Calculations on monoclinic ordered Al<sub>2.5</sub>Ga<sub>0.5</sub>P<sub>0.5</sub>Sb<sub>1.5</sub>Bi in Cm with HSE06 hybrid DFT yield a calculated band gap E<sub>g</sub> of 0.8 eV.
Calculations on tetragonal BiSn<sub>3</sub>Pt<sub>4</sub>Ba<sub>2</sub> in P-4m2 with PET-OMat-S (machine-learned potential) yield a wavenumber of the lowest-lying optical phonon at the Brillouin zone centre (negative if imaginary) of -51.42 cm^-1.
Calculations on CrTi2HfN4 in R3m (at 8 GPa) with r2SCAN meta-GGA yield a volume of 10 Å3/atom.
Calculations on monoclinic Ni<sub>6</sub>Co<sub>3</sub>Fe<sub>5</sub> in Cm with EAM (force field) yield a VRH shear modulus G of 52.68 GPa, a Hill Young's modulus E<sub>H</sub> of 141.2 GPa, a Poisson's ratio from the Hill-averaged bulk and shear moduli of 0.340, a polycrystalline longitudinal sound velocity of 5.040 km s⁻¹, a transverse wave speed c<sub>T</sub> in a polycrystalline solid of 2.483 km s⁻¹ and an elastic Debye temperature θ<sub>D</sub> of 370.8 K.
Calculations on orthorhombic Ag<sub>3</sub>Co<sub>3</sub>W<sub>2</sub> in Amm2 with r2SCAN meta-GGA yield a maximum first-shell Ag–neighbour separation r<sub>max</sub> of 2.962 Å.
With optB88-vdW, we obtain for Ta2Se3 in P21/m a D(E) averaged from about 0.2 eV below to about 0.2 eV above E<sub>F</sub> of 0.438 states/eV per atom.
Calculations on orthorhombic BiLa<sub>4</sub>Mg<sub>4</sub>Sb<sub>3</sub>O<sub>2</sub> in Amm2 with MACE-MPA-0 (machine-learned potential) yield a bulk modulus B of 58 GPa.
With HSEsol, we obtain for monoclinic cobalt phosphoselenide (CoPSe) in P2<sub>1</sub>/c (at 12 GPa) a calculated band gap E<sub>g</sub> of 0.9 eV.
Calculations on orthorhombic ordered Sb<sub>2</sub>Se<sub>0.5</sub>Te<sub>2.5</sub> in Imm2 (at 1.5 GPa) with r2SCAN meta-GGA yield an a-axis length of 4.280 Å, a lattice parameter b of 6.200 Å, a c of 22.62 Å, a ρ of 6.661 g cm⁻³, a mean nearest-neighbour (NN) spacing of 3.009 Å and a distance from selenium to the closest atom in its first coordination shell of 2.915 Å.
With PET-OMat-S (machine-learned potential), we obtain for tetragonal In<sub>5</sub>CuCo<sub>4</sub> in P4/mmm a ΔH<sub>f</sub> of 0.1 eV per atom.
Calculations on rhombohedral ordered In<sub>0.5</sub>Ga<sub>0.5</sub>As<sub>0.25</sub>Sb<sub>0.75</sub> in R-3m (-0.75% uniaxial strain along [0001]) with AM05 (remark: doubtful) yield a D(E) averaged from about 0.2 eV below to about 0.2 eV above E<sub>F</sub> of 0.588 states/eV per atom.
With DFT (PBEsol), we obtain for monoclinic LuCd<sub>2</sub>SbO<sub>6</sub> in C2/m a volume of 13 Å3/atom.
With PET-OMat-S (machine-learned potential), we obtain for orthorhombic PdCo<sub>2</sub>Ta in Pmmn a VRH shear modulus G of 82.28 GPa, a Hill Young's modulus E<sub>H</sub> of 217.9 GPa, a Poisson's ratio from the Hill-averaged bulk and shear moduli of 0.324, a polycrystalline longitudinal sound velocity of 5.007 km s⁻¹, a transverse wave speed c<sub>T</sub> in a polycrystalline solid of 2.555 km s⁻¹ and an elastic Debye temperature θ<sub>D</sub> of 359.3 K.
With AM05+SOC, we obtain for CsCl-type AlPt a bulk modulus B of 203 GPa.
With CAM-B3LYP, we obtain for In7Te10 in R32 a calculated E<sub>g</sub> (direct) of 4.345 eV.
Calculations on LiTaO2 in R3m with HSE06 hybrid DFT yield a calculated E<sub>g</sub> (direct) of 2.610 eV.
Experiment gives C8H6N2S6 (P21/c) at ambient pressure a volume of 13.60 Å³/atom (150 K, diffraction). With PET-OMat-S+D3(BJ) (machine-learned potential), we obtain for monoclinic C<sub>8</sub>H<sub>6</sub>N<sub>2</sub>S<sub>6</sub> in P2<sub>1</sub>/c (at 1.5 GPa) a volume of 12 Å3/atom.
Calculations on tetragonal LuLiO<sub>2</sub> in I4<sub>1</sub>/amd (+0.75% biaxial strain in the (110) plane) with DFT (PBEsol) yield a directional harmonic mean hole mass ⟨1/m<sub>h</sub>*⟩⁻¹ of 1.025 m₀, a strain-induced change in total energy of 0.669 meV/atom and a ⟨σ<sub>∥</sub>⟩ (tension positive) of 1.555 GPa.
Calculations on C10H7Sb3 in P-1 with rVV10 yield a ΔH<sub>f</sub> of 0.3 eV per atom.
With MVS, we obtain for rhombohedral aluminum nitride (AlN) in R3m a directional harmonic mean hole mass ⟨1/m<sub>h</sub>*⟩⁻¹ of 0.764 m₀.
With r2SCAN meta-GGA, we obtain for cubic NpCs<sub>2</sub>Br<sub>6</sub> in Fm-3m (remark: doubtful: the cell isn't fully relaxed) a volume of 39 Å3/atom.
With PET-MAD-S 1.6 (machine-learned potential), we obtain for monoclinic Mo<sub>3</sub>Ti<sub>4</sub> in Cm (at 10 GPa) a volume of 15 Å3/atom.
Calculations on BaAl2SnO6 in P4/mmm with PET-OMat-S (machine-learned potential) yield a volume of 11 Å3/atom.
Calculations on tetragonal Ni<sub>4</sub>MnPd<sub>4</sub> in I4/mmm with EV93 yield a D(E) averaged from about 0.2 eV below to about 0.2 eV above E<sub>F</sub> of 0.927 states/eV per atom, an electron spin polarization in an energy window around E<sub>F</sub> of -60.77 % and a maximum atom-resolved spin moment of 3.614 μ_B.